Q: What does PBEsol give for Y5ScCu4 in #123?
A: The cell volume per atom is 21.6 A^3/atom.

Task: estimate the MEAM (force field) result for L10 CoPt in P4/mmm.
Answer: cell volume per atom 13.5 A^3/atom
Experimentally, CoPt (P4/mmm) has a volume of 13.34 Å³/atom (diffraction).

Q: What does r2SCAN give for Cs2AlH5 in #123?
A: The cell volume per atom is 19.9 A^3/atom.

Task: estimate the MACE-MPA-0 (machine-learned potential) result for Y2HfRh2 in P4/mbm.
Answer: cell volume per atom 21.7 A^3/atom

Q: What does SevenNet-0 (machine-learned potential) give for KAsSeO6 in #149?
A: The cell volume per atom is 14.1 A^3/atom.

Q: What does rigid-ion Morse (force field) give for BaSrZr2O6 in #121?
A: The cell volume per atom is 14.5 A^3/atom.

Q: What does PBEsol give for Ca2Au3InGa4 in #115?
A: The cell volume per atom is 20.4 A^3/atom.

Task: estimate the r2SCAN result for Hf2CN in #141.
Answer: cell volume per atom 12.0 A^3/atom

Task: estimate the PBEsol result for Ca2Ta2Ni11Pd in #139.
Answer: cell volume per atom 12.9 A^3/atom

Q: What does r2SCAN give for Np2AsP in #123?
A: The cell volume per atom is 21.9 A^3/atom.

Q: What does MACE-MPA-0 (machine-learned potential) give for Ti4PdCo in #10?
A: The cell volume per atom is 15.3 A^3/atom.

Q: What does r2SCAN+D3(BJ) give for W4S6TeSe in Pm?
A: The cell volume per atom is 19.2 A^3/atom.

Q: What does r2SCAN give for Lu2Sc2CS3 in Cmmm?
A: The cell volume per atom is 17.7 A^3/atom.

Q: What does PET-MAD-S 1.6 (machine-learned potential) give for Ag8Cu in #148?
A: The cell volume per atom is 16.8 A^3/atom.

Q: What does PBEsol give for BaSr2Fe3O9 in #164?
A: The cell volume per atom is 11.1 A^3/atom.

Task: estimate the PBEsol result for AgCu2 in #164.
Answer: cell volume per atom 13.3 A^3/atom

Q: What does rev-vdW-DF2 give for BeTlSbCl6 in #143?
A: The cell volume per atom is 28.1 A^3/atom.

Task: estimate the PBEsol result for Cr4AuGaC2 in #187.
Answer: cell volume per atom 11.1 A^3/atom

Q: What does r2SCAN give for La3AlO in Pm-3m?
A: The cell volume per atom is 25.5 A^3/atom.

Task: estimate the MACE-MPA-0 (machine-learned potential) result for Hg4Ag2Pd3 in #42.
Answer: cell volume per atom 18.7 A^3/atom

Q: What does r2SCAN give for Zr2NbBi in #123?
A: The cell volume per atom is 22.0 A^3/atom.

Q: What does PET-MAD-S 1.6 (machine-learned potential) give for SnGe3 in #5?
A: The cell volume per atom is 25.9 A^3/atom.

Task: estimate the r2SCAN result for PdGeS in #29.
Answer: cell volume per atom 17.3 A^3/atom

Task: estimate the r2SCAN result for InAlPAs in #25.
Answer: cell volume per atom 24.2 A^3/atom